formula & symmetry & system & theory & remark & result & lab value \\
\hline
TiNiSb & P4/nmm & - & LAK & - & density of states within about 0.2 eV of the Fermi level 0.608 states/eV per atom & - \\
YNi2B2C & I4/mmm & +1.2% biaxial strain in the (100) plane & r2SCAN & - & density of states within about 0.2 eV of the Fermi level 0.514 states/eV per atom; Drude plasma energy (mean over directions) 4.670 eV; resistivity times mean free path, ρλ (mean over directions) 10.02 10⁻¹⁶ Ω m²; energy relative to the unstrained cell 2.507 meV/atom; mean in-plane stress, positive in tension 3.166 GPa & unstrained YNi2B2C (I4/mmm): plasma energy 4.25 eV (by reflectance and electron energy loss) \\
monoclinic GeSiSn$_{2}$ & C2 & [100] axis strained uniaxially by +2.4% & GFN1-xTB (tight binding) & without LO-TO splitting & highest zone-center phonon 444 cm⁻¹ & - \\
monoclinic Al$_{2}$GaV$_{3}$Zn$_{6}$ & C2/m & (001) in-plane biaxial strain of -2.25% & PET-OMat-S (machine-learned potential) & without LO-TO splitting & highest zone-center phonon 362 cm⁻¹ & - \\